According to DFT (PBE), an ultrathin sheet of GeSe (uniaxial ΔL/L0 = +1.6% along the in-plane direction orthogonal to a shortest lattice vector) has a theoretical lowest direct bandgap of 2.432 eV.
At the DFT (r2SCAN) level, TiGeSi in C2/c, monoclinic ((001)-plane biaxial strain: +1.6%) shows a theoretical electronic band gap of 0.0 eV.
At the PET-MAD-S 1.6 (machine-learned potential) level, Cd₃PAs in Cmme, orthorhombic shows a volume per atom of 25 Å³/atom.
According to DFT (PBEsol), MnFeAs (manganese iron arsenide) in P-62m, hexagonal ((0001)-plane biaxial strain: -1%) has a volume per atom of 12 Å³/atom. In experiments on unstrained MnFeAs (P-62m), the volume is 13.38 Å³/atom (diffraction).
According to MACE-MPA-0 (machine-learned potential), LiScO₂ (lithium scandium oxide) in P4₁2₁2, tetragonal (remark: without LO-TO splitting) has a highest Γ-point phonon frequency of 619 1/cm.
According to DFT (LDA), GaSb (gallium antimonide) has a volume per atom of 28 Å³/atom.
At the DFT (PBEsol) level, Al3GaN4 in Pm-3m (at 12 GPa) shows a softest optical mode frequency at q = 0 (negative if unstable) of 238.7 1/cm.
At the PBE+D3(BJ) level, InGaSSe in R3m, rhombohedral ((0001)-plane biaxial strain: +0.8%) shows a volume per atom of 26 Å³/atom.
At the PET-MAD-S 1.6 (machine-learned potential) level, TaZrTi₂Si₈ (tantalum zirconium titanium silicide) in Amm2, orthorhombic shows a softest optical mode frequency at q = 0 (negative if unstable) of 132.8 1/cm.
At the mBJ level, ScInN2 in R-3m shows a theoretical electronic band gap of 2.8 eV.
According to DFT (PBEsol), Th₃Si₂ (thorium silicide) in P4/mbm, tetragonal (+2% equibiaxial strain in (100), other strain components zero) (remark: without LO-TO splitting) has a highest Γ-point phonon frequency of 320 1/cm.
According to DFT (PBEsol), V₄MoN₅ (vanadium molybdenum nitride) in R-3m, rhombohedral (remark: doubtful: it includes the strain energy of another functional's geometry) has a heat of formation of -1.2 eV atom⁻¹.